Computed values

When GaP with 20% GaAs, doped with 10^16.4 cm⁻³ Be, grown at 725 °C with anion share 0 and 10^−1.5 bar of hydrogen, annealed at 375 °C is calculated with VASP (PBEsol with hybrid band edges) (remark: an upper limit), the log10(compensating charge concentration [cm^-3]) is 12.
We ran r2SCAN+rVV10 on KHgSbSe₃ (P2₁/c) and found that its density is 5.60 g/cm3 and its cohesive energy per atom is 2.71 eV per atom.
We ran r2SCAN+rVV10 on the (100) surface plane of beta-plumbic oxide (P4₂/mnm) and found that its γ_surf is 1.16 J m⁻².
We ran r2SCAN on the (001) surface plane of NpNCl (P4/nmm) and found that its OH adsorption energy E_ads from the exchange-correlation functional used in this trial is 0.07 eV.
When K4ZnP2 (R-3m) is calculated with r2SCAN, the formation energy per atom is -0.53 eV per atom.
When half-Heusler ThNiSn is calculated with r2SCAN, the density is 9.63 g/cm3, the formation energy with respect to competing phases is -107 meV atom⁻¹ and the cohesive energy per atom is 5.35 eV per atom.
We ran r2SCAN on the (110) surface plane of RaNiSi (C2/m) (spin-unpolarized) and found that its γ_surf is 0.51 J m⁻².
We ran VASP (PBEsol, Makov-Payne) on Si–VO pair (threefold O site) in polar-phase HfO₂ for Δμ(O) = −3 eV and found that its relaxation energy (1st e⁻) is 1.33 eV, its optical depth of the first trapped electron is 2.65 eV, its correlation energy U of the defect center is -0.492 eV and its Eb is 1.06 eV.
When Ho₃Ir₃Ga₈ (Immm) is calculated with r2SCAN (remark: 4f moments left out), the magnetic moment is 0.00 μ_B/atom.
We ran band alignment in G0W0 (on r2SCAN's bands) on the (110) surface plane of K₂HgO₂ (I4/mmm) and found that its G₀W₀ ionisation potential (IP) is 5.62 eV and its G0W0 electron affinity of the most stable surface is 1.40 eV.
When Zr₂Be₂I (P-6m2) (face: (0 0 1)) is calculated with r2SCAN, the weighted surface energy of the Wulff shape is 0.87 J m⁻², the proportion of the equilibrium particle surface occupied by the dominant facet type is 55 %, the Wulff shape flatness is 2.84, the degree of elongation of the equilibrium particle shape is 1, the sphericity Ψ of the equilibrium particle shape is 0.78 and the formation energy ΔEf for a 5 nm crystallite is -0.248 eV per atom.
When the (001) surface of GdCoP2 (P4/nmm) is calculated with RPBE, the E_ads(C) from RPBE is 3.74 eV, the CH₃ adsorption energy (RPBE) is 1.39 eV and the E_ads(C) − E_ads(CH₃) (RPBE) is 2.36 eV.
We ran r2SCAN on LiMgAlF6 (R3) and found that its atomic volume is 10.9 Å^3/atom.
We ran r2SCAN+rVV10 on the (100) surface of La2NiSb (Pnma) and found that its γ_surf is 1.03 J m⁻².
When Be₇Te₅Se₂ (C2) is calculated with HSE06, the atomic volume is 20.7 Å^3/atom.
We ran r2SCAN on PdPtCu (P2/m) and found that its atomic volume is 14.0 Å^3/atom.
We ran r2SCAN+rVV10 on Tl₃AgO₂F₄ (P2₁/m) and found that its atomic volume is 15.2 Å^3/atom.
We ran PBE on the (10-11) surface plane of CsAu₅Sn₄ (P-3m1) (remark: perhaps lowered by a distortion) and found that its γ_surf is 0.24 J m⁻².
When BaZn(CO₃)₂ (R-3) is calculated with r2SCAN, the density is 4.32 g/cm3, the formation energy with respect to competing phases is 25 meV atom⁻¹ and the cohesive energy per atom is 5.56 eV per atom.
We ran r2SCAN on TmCu₄Ag (F-43m) (remark: 4f moments left out) and found that its magnetic moment is 0.00 μ_B/atom.
When K2Au (I4/mcm) is calculated with PBE, the formation energy per atom is -0.21 eV per atom.
We ran r2SCAN+U, scaled to measurement on CaSeO4 (I41/a) and found that its r²SCAN+U emission energy Eem of Mn²⁺ is 2.57 eV.
We ran r2SCAN+rVV10 on 1T-ZrS2 (P-3m1) and found that its magnetic moment is 0.00 μ_B/atom.
When La₂Ru₂Al (Immm) is calculated with r2SCAN, the magnetic moment is 0.00 μ_B/atom.
We ran VASP (PBEsol) on CdTe doped to 10^20.7 cm⁻³ with phosphorus and grown at 1000 °C with the anion chemical potential a fraction 1 of the way from the anion-poor to the anion-rich limit (remark: in holes, at the solubility limit) and found that its log10 of the maximum achievable doping in cm⁻³ is 18.94.
When {Ca8Lu3Y1}[Mg4Al2Sc2](Si12)O48:Ce is calculated with VASP (LDA), the lattice parameter a of the host crystal is 11.875 Å, the emission energy Eem is 2.365 eV and the vibrational linewidth at 300 K is 228 meV.
When CaCeBi₂O₆ (P2/m) is calculated with HSE06, the Eg^HSE06 is 2.71 eV.
We ran HSE (33% exact exchange) with Kumagai-Oba correction on beryllium-doped GaAs containing 25 mol% AlAs, with a dopant concentration of 10^18.6 cm⁻³, after growth in 10^−1 bar of hydrogen at 850 °C and anion share 0.65 followed by annealing at 400 °C and found that its acceptor level EA is 0.0308 eV.
When PbSbO2Br (alloy, I4/mmm) is measured, the band gap is 2.67 eV (UV/Vis diffuse reflectance). We ran HSE06 on PbSbO2Br (I4mm) and found that its calculated band gap is 2.33 eV.
We ran r2SCAN+rVV10 on niobium dioxide bromide (NbO₂Br) (P2₁/m) and found that its magnetic moment is 0.00 μ_B/atom.
When Li₂PtGa (F-43m) is calculated with r2SCAN+rVV10, the formation energy per atom is -0.67 eV per atom.
When Pb3(PO4)2 (C2/c) is measured, the formation enthalpy is -2.069 eV/atom (single crystal, 298 K). When monoclinic trilead bis(orthophosphate) is calculated with vdW-DF3-opt2, the formation energy per atom is -2.02 eV per atom.